Compound, Symmetry, System, Method, Remark, Result, lab value
trigonal NbW2ReS8, P3m1, -, LDA, doubtful, maximum local spin moment 0.000 μB, -
CuAlCr4S8, F-43m, +1.5% biaxial strain in the (001) plane, GGA-PBE, -, maximum local spin moment 2.680 μB; strain energy per atom 3.467 meV/atom; mean in-plane normal stress in the tension-positive convention 2.066 GPa, "unstrained CuAlCr4S8 (F-43m): ordered moment 2.2 μB (for Cr, 2 K, powder neutron diffraction)"
orthorhombic Sc4Fe4Ge7, Fmmm, -, GGA-PBE, -, maximum local spin moment 1.560 μB, -
monoclinic Rb5KCo2O5, Cm, -, PBE+U, -, maximum local spin moment 2.520 μB, -
MnSb2F12, -, "ultrathin sheet, uniaxially strained in-plane by -0.75%, normal to a shortest lattice vector", GGA-PBEsol, -, maximum local spin moment 4.135 μB; strain energy per atom 0.069 meV/atom; uniaxial stress as force per unit width (positive for tension) -0.190 N/m, -
monoclinic Ca3V2O8 (tricalcium divanadate), C2/m, -, PBE+U, -, maximum local spin moment 0.000 μB, -
trigonal MgCo3Ge2O8, P-3m1, -, r²SCAN, -, maximum local spin moment 2.680 μB, -
KCoSbO4, R-3, -, PBE+U, -, maximum local spin moment 2.720 μB, -